PBEsol run on V2Al in No. 63, external pressure of 6 GPa finished: calculated band gap = 0.00 eV
PBE0 run on CdZn5Se6 in No. 156 finished: calculated band gap = 2.65 eV; vs experimental value: CdZn5Se6 (alloy, F-43m): band gap = 2.43 eV (295 K, free-exciton photoluminescence)
HSE06 run on AgHg2InSe4 in No. 121 finished: calculated band gap = 0.38 eV
HSE06 run on CaAu4ZnIn in I-4m2 finished: calculated band gap = 0.00 eV
LDA run on CaMg5Sb4 in P-3m1 finished: calculated band gap = 0.24 eV
HSE03 run on MgPd2Ag in No. 225 finished: calculated band gap = 0.00 eV
r2SCAN run on V6CO2 in No. 162 finished: calculated band gap = 0.00 eV
M08-SO run on CuIn2AsTe2 in No. 119 finished: calculated band gap = 1.76 eV
HSE06 run on ordered ZnS0.5Te0.5 in No. 156, uniaxially strained by -1.5% along [0001] finished: calculated band gap = 1.28 eV; vs experimental value: unstrained ZnS0.5Te0.5 (alloy): band gap = 2.36 eV
WC run on rock-salt GaN in No. 225 finished: calculated band gap = 0.49 eV; vs experimental value: GaN (wurtzite, P63mc): band gap = 3.45 eV (298 K)
B3LYP run on CdIn2SiO6 in No. 146, (0001) biaxial strain, ε_∥ = +2.25%, ε_⊥ = 0 finished: calculated band gap = 3.05 eV
r2SCAN run on HfTiZr6Pd4 in No. 107 finished: calculated band gap = 0.00 eV
AK13 run on Na2ScInCl6 in No. 146, cell parameters taken from Na2ScInBr6 finished: calculated band gap = 3.66 eV
WC run on defect chalcopyrite MnGa2Se4 finished: calculated band gap = 0.64 eV; vs experimental value: optical gap = 2.5 eV (at 298 K, from a Tauc plot of absorption, on a single crystal)
PBEsol+DMFT run on CrSiTe3 in No. 148, uniaxially strained by +2.4% along [1-100] finished: calculated band gap = 0.54 eV; vs experimental value: unstrained CrSiTe3 (layered rhombohedral R-3): band gap = 0.4 eV (single crystal, 300 K, UV-visible absorption)
vdW-DF3-opt1 run on BaMgGa in P4/nmm, on the lattice of BaMgSi finished: calculated band gap = 0.00 eV
r2SCANh run on In4AlSb4As in No. 44 finished: calculated band gap = 0.66 eV
PBEsol+DMFT run on NbAgCo4 in No. 216 finished: calculated band gap = 0.00 eV
sX-LDA run on β-cristobalite SiO2 in No. 122, uniaxially strained by +2% along [110] finished: calculated band gap = 7.31 eV; vs experimental value: unstrained SiO2 (phase not stated): band gap = 8.8 eV (approximate value)
r2SCAN run on RuCo5 in No. 189 finished: calculated band gap = 0.00 eV
r2SCAN run on Cu2InN in No. 166 finished: calculated band gap = 0.00 eV
r2SCAN run on Ba2FeWO6 in No. 225 finished: calculated band gap = 0.00 eV
PBEsol run on B20 PtAl, under biaxial strain of -0.8% in the (111) plane finished: calculated band gap = 0.00 eV; vs experimental value: unstrained PtAl (P213): band gap = 0 eV (a metal, no gap)
HSE03 run on Ta2O5 in No. 59, under biaxial strain of -3% in the (001) plane finished: calculated band gap = 4.14 eV; vs experimental value: unstrained Ta2O5 (orthorhombic): band gap = 4.1 eV